r2SCAN+rVV10 gives RuSc$_{2}$NiTe$_{2}$ in I-42d a volume of 19.5 Å³/atom.
r2SCAN meta-GGA predicts that lithium peroxide in Pnnm has a volume of 8.9 Å³/atom. Experiment gives Li2O2 (P63/mmc) a volume of 8.47 Å³/atom (diffraction).
HSE06+D3 gives Cd$_{3}$IBr$_{5}$ in P31m a volume of 29.2 Å³/atom.
DFT (PBEsol) predicts that Be$_{7}$SiN$_{6}$ in Pmn2$_{1}$ has a volume of 7.2 Å³/atom.
DFT (PBEsol) predicts that Hg$_{3}$PtBa$_{4}$ in Im-3m has a volume of 31.8 Å³/atom.
vdW-DF3-opt2 predicts that TaSeS$_{2}$ in P2$_{1}$/m has a volume of 19.0 Å³/atom.
r2SCAN+rVV10 predicts that BeLiSb in F-43m has a volume of 16.8 Å³/atom. Measurements on BeLiSb (P63mc) find a volume of 16.78 Å³/atom (diffraction).
r2SCAN+U gives LiCsO in I4/mmm a volume of 24.2 Å³/atom.
r2SCAN+rVV10 predicts that lithium aluminum chloride in I-4 has a volume of 24.9 Å³/atom. As measured, LiAlCl4 (P21/c) has a volume of 24.63 Å³/atom (diffraction).
r2SCAN meta-GGA gives ScCuS$_{2}$ in R-3m a volume of 21.7 Å³/atom. Experiment gives ScCuS2 (P3m1) a volume of 18.40 Å³/atom (diffraction).
r2SCAN meta-GGA gives LiCaAlH6 in P312 a volume of 10.3 Å³/atom.
HSE06 hybrid DFT predicts that aluminium tantalate in Pbcn has a volume of 10.0 Å³/atom. In the lab, it shows a volume of 10.06 Å³/atom (diffraction).
r2SCAN meta-GGA gives La2Sn2O7 in Fd-3m a volume of 14.0 Å³/atom.
r2SCAN+rVV10 predicts that CdLiSb in Pnma has a volume of 23.9 Å³/atom.
r2SCAN meta-GGA predicts that type-VII clathrate SrB$_{3}$C$_{3}$ has a volume of 8.3 Å³/atom.
r2SCAN+rVV10 predicts that LaAsO in P2$_{1}$/m has a volume of 21.6 Å³/atom.
r2SCAN meta-GGA gives Zn$_{3}$YN$_{3}$ in P6$_{3}$/mmc a volume of 12.3 Å³/atom.
r2SCAN meta-GGA gives Th2PtGe2 in P63/mmc a volume of 24.6 Å³/atom.
r2SCAN meta-GGA predicts that RhBe3 in Pm-3n has a volume of 9.7 Å³/atom.
r2SCAN meta-GGA predicts that NaIrH$_{2}$F$_{6}$ in C2/m has a volume of 12.5 Å³/atom.
r2SCAN meta-GGA predicts that Rb2Pd3Te4 in Fddd has a volume of 32.1 Å³/atom.
r2SCAN+rVV10 gives InAlSe3 in R3m a volume of 25.4 Å³/atom.
r2SCAN meta-GGA gives Pb$_{3}$NiLu$_{5}$ in P6$_{3}$/mcm a volume of 25.0 Å³/atom.
r2SCAN+rVV10 gives In$_{2}$ZnCa in I4/mcm a volume of 23.4 Å³/atom.